First-principles data

HSE run on Mg2SiO4 (Cmc21), Cu substituting for Mg (4-fold site), 1 in 20 finished: calculated widest gap in the density of states around EF = 4.107 eV, calculated energy gap between occupied and unoccupied states = 4.107 eV, cell spin magnetic moment = 1 Bohr magnetons, largest single-site spin moment (m_max) = 0.738 Bohr magnetons [lab value: undoped Mg2SiO4 (forsterite, Pnma): band gap = 8.7 eV (300 K, normal-incidence specular reflectance)]
HSE run on beta-Na2ThF6, substitutional O impurity at the F site (3-fold site), 1 in 18 finished: calculated widest gap in the density of states around EF = 3.829 eV, calculated energy gap between occupied and unoccupied states = 3.829 eV, cell spin magnetic moment = 1 Bohr magnetons, largest single-site spin moment (m_max) = 0.905 Bohr magnetons
DSH run on Mg2CdZnTe4 (Amm2), Cu substituting for Cd, 1 in 4 (remark: doubtful: the moment doesn't fit the electron count, so bands are partly filled on this k-mesh) finished: calculated widest gap in the density of states around EF = 2.205 eV, calculated energy gap between occupied and unoccupied states = 0.000 eV, cell spin magnetic moment = 0.750 Bohr magnetons, largest single-site spin moment (m_max) = 0.103 Bohr magnetons
evGW0@PBEsol run on trigonal ScIn4GaN6 (#143), substitutional Al impurity at the In site (site 1 of 2), 1 in 12 finished: calculated widest gap in the density of states around EF = 1.525 eV, calculated energy gap between occupied and unoccupied states = 1.525 eV
r2SCAN+rVV10 run on tetragonal MgTiNi2Sb2 (#122) finished: calculated widest gap in the density of states around EF = 0.436 eV, calculated energy gap between occupied and unoccupied states = 0.436 eV [lab value: MgTiNi2Sb2 (alloy, F-43m): band gap = 0.22 eV (thermal activation of electrical conductivity)]
GGA-PBEsol run on trigonal Mg3Cd3S2Se4 (#156), substitutional Cl impurity at the S site (next to 4 Mg), 1 in 8 (remark: doubtful: the moment doesn't fit the electron count, so bands are partly filled on this k-mesh) finished: calculated widest gap in the density of states around EF = 0.863 eV, calculated energy gap between occupied and unoccupied states = 0.000 eV
GGA-PBEsol run on Cd2Zn2SeTe3 (C2), Sb substituting for Te (site 1 of 2), 1 in 12 finished: calculated widest gap in the density of states around EF = 0.714 eV, calculated energy gap between occupied and unoccupied states = 0.000 eV
M05 run on monoclinic In2Ga3PAs4 (#8), neutral As vacancy (next to 2 Ga and 2 In), 30-atom cell finished: calculated widest gap in the density of states around EF = 0.907 eV, calculated energy gap between occupied and unoccupied states = 0.000 eV
HSE run on tetragonal Sr3Sc2O5Te (#123) finished: calculated widest gap in the density of states around EF = 3.144 eV, calculated energy gap between occupied and unoccupied states = 3.144 eV
r²SCAN run on monoclinic CaMg5Se6 (#12), neutral Mg vacancy (site 2 of 3), 36-atom cell finished: calculated widest gap in the density of states around EF = 3.000 eV, calculated energy gap between occupied and unoccupied states = 0.000 eV
DD-RSH-CAM+SOC run on monoclinic AsOF (#4) finished: calculated widest gap in the density of states around EF = 6.751 eV, calculated energy gap between occupied and unoccupied states = 6.751 eV
r²SCAN run on CdZn7Te8 (P3m1), Al substituting for Zn (site 5 of 7), 1 in 21 finished: calculated widest gap in the density of states around EF = 1.338 eV, calculated energy gap between occupied and unoccupied states = 0.000 eV
HSE run on orthorhombic InTaO4 (#30), substitutional Ga impurity at the In site, 1 in 4 finished: calculated widest gap in the density of states around EF = 5.163 eV, calculated energy gap between occupied and unoccupied states = 5.163 eV
HSE run on Ca3Mn2O7 (Cmc21), Cr substituting for Mn, 1 in 8 (remark: not the ground state; doubtful) finished: calculated widest gap in the density of states around EF = 1.746 eV [lab value: undoped Ca3Mn2O7 (Cmc21): band gap = 1.29 eV (polycrystal, 295 K, diffuse reflectance)]
r²SCAN run on monoclinic Y2Sc5AlN8 (#12), substitutional P impurity at the N site (next to 4 Sc and 2 Y), 1 in 16 finished: calculated widest gap in the density of states around EF = 0.371 eV, calculated energy gap between occupied and unoccupied states = 0.371 eV
HSE run on tetragonal Cs2GeCl5Br (#107), substitutional I impurity at the Br site, 1 in 4 (remark: doubtful) finished: calculated widest gap in the density of states around EF = 2.648 eV
r2SCAN+D3(BJ)-ATM run on orthorhombic CuIrGeS4 (#74), neutral Cu vacancy, 28-atom cell finished: calculated widest gap in the density of states around EF = 0.936 eV, calculated energy gap between occupied and unoccupied states = 0.000 eV
DD-RSH-CAM run on orthorhombic MgZn2S2Te (#44) finished: calculated widest gap in the density of states around EF = 2.504 eV, calculated energy gap between occupied and unoccupied states = 2.504 eV
HSE run on monoclinic SrMg3SnN4 (#8), neutral N vacancy (site 4 of 4), 27-atom cell finished: calculated widest gap in the density of states around EF = 1.471 eV, calculated energy gap between occupied and unoccupied states = 0.581 eV, cell spin magnetic moment = 1 Bohr magnetons, largest single-site spin moment (m_max) = 0.064 Bohr magnetons
LDA run on WO3 (P-421m), Sn substituting for W, 1 in 8 (remark: doubtful: the moment doesn't fit the electron count, so bands are partly filled on this k-mesh) finished: calculated widest gap in the density of states around EF = 1.697 eV, calculated energy gap between occupied and unoccupied states = 0.000 eV [lab value: undoped WO3 (P21/c): band gap = 2.8 eV (approximate)]
HSE run on orthorhombic perovskite BaTiO3, substitutional Na impurity at the Ti site, 1 in 8 (remark: doubtful: the run may have ended in a false, metastable or unconverged electronic or spin state) finished: calculated widest gap in the density of states around EF = 1.947 eV, calculated energy gap between occupied and unoccupied states = 0.000 eV, largest single-site spin moment (m_max) = 0.694 Bohr magnetons [lab value: undoped BaTiO3 (tetragonal, P4mm): band gap = 3.2 eV]
HSEsol run on rhombohedral Y6ScGaN8 (#166), neutral Y vacancy (site 2 of 3), 48-atom cell (remark: doubtful: the moment doesn't fit the electron count, so bands are partly filled on this k-mesh) finished: calculated widest gap in the density of states around EF = 1.125 eV, calculated energy gap between occupied and unoccupied states = 0.000 eV, cell spin magnetic moment = 2.333 Bohr magnetons, largest single-site spin moment (m_max) = 0.285 Bohr magnetons
r²SCAN run on GdBi2O4Cl (P4/mmm), S substituting for O, 1 in 16 finished: calculated widest gap in the density of states around EF = 0.867 eV, calculated energy gap between occupied and unoccupied states = 0.867 eV [lab value: undoped GdBi2O4Cl (P4/mmm): band gap = 2.34 eV (powder, diffuse reflectance)]
HISS run on chalcopyrite ZnSnAs2, substitutional Mn impurity at the Zn site, 1 in 8 finished: calculated widest gap in the density of states around EF = 1.048 eV, calculated energy gap between occupied and unoccupied states = 1.048 eV, cell spin magnetic moment = 5 Bohr magnetons, largest single-site spin moment (m_max) = 4.527 Bohr magnetons [lab value: undoped ZnSnAs2 (I-42d): band gap = 0.7 eV]